Formula, Space group, Case, Theory, Remark, Result, experiment
Ti-Ir-Zn compound TiIr2Zn, P4/mmm, -, PET-OMAD-S (machine-learned potential), -, formation energy -0.62 eV per atom, -
RbCdBiI6 (rubidium cadmium bismuth iodide), P312, at 3 GPa, HSE06 hybrid DFT, -, calculated band gap 3.34 eV, -
PbSbO2Br, P21/m, -, r2SCAN meta-GGA, -, formation energy -1.36 eV per atom, -
6H-SiC, P63mc, +2.4% biaxial strain in the (0001) plane, MGGAC, -, calculated band gap 2.66 eV, "unstrained SiC (6H, P63mc): band gap 3.0 eV (indirect)"
Ba-Ga-Al compound BaGa4Al3, P4/mmm, -, PET-OMat-S (machine-learned potential), -, lowest optical phonon at the zone centre (negative if imaginary) 46.39 cm⁻¹, -
Mg3Hg3S4Se2, P4mm, -, r2SCAN meta-GGA, -, density 6.484 g/cm³; mean distance to the nearest neighbour 2.675 Å; lattice constant a 3.828 Å; lattice constant c 16.80 Å; mean distance from the Hg site to its 6 nearest neighbours 2.760 Å, -
pyrite-type PtSb2, -, "-2.25% biaxial strain in the (001) plane, other dimensions held", SevenNet-0 (machine-learned potential), without LO-TO splitting, highest zone-center phonon 170 cm⁻¹, "unstrained PtSb2 (Pa-3): highest zone-centre phonon 202 cm⁻¹ (single crystal, 295 K, far-infrared reflectivity)"
MgZn4Se2Te3, I-4m2, -, DFT (PBEsol), -, formation energy -0.60 eV per atom, -
CdZn4S5, R3m, -, r2SCAN meta-GGA, -, volume 20.6 Å³ per atom, -
Ti2Ge5C7, R3m, "+2.4% biaxial strain in the (0001) plane, other dimensions held", DFT (PBEsol), -, "energy relative to the unstrained cell 18.62 meV/atom; mean in-plane stress, positive in tension 9.623 GPa", -
Pb3CdSe3Te, R3m, -, HSE06 hybrid DFT, -, calculated smallest direct gap 1.070 eV, -
ScAsS3Se, P1, on the lattice of GaAsS3Se, r2SCAN+D3(BJ), -, mean electronic relative permittivity 6.395; long-wavelength refractive index (mean over directions) 2.529, -
BaHfAs2O8, P-3, -, r2SCAN meta-GGA, -, formation energy -2.40 eV per atom, -
As4Te3SeCl4, P1, -, HSE06+D3(BJ), -, hole mass (harmonic mean over directions) 0.464 m_e; shear modulus (Hill average) 10.02 GPa; Young's modulus (Hill average) 26.16 GPa; highest zone-centre vibration of the computed cell 265.0 cm⁻¹; Poisson's ratio (Hill average) 0.306, -
HfV2S4Se2, P-3m1, -, vdW-DF2, -, magnetic moment 0.23 μB per atom, -
B2 TiCo, -, +6.75% shear strain between [001] and [110], MEAM (force field), without LO-TO splitting, highest zone-center phonon 339 cm⁻¹, -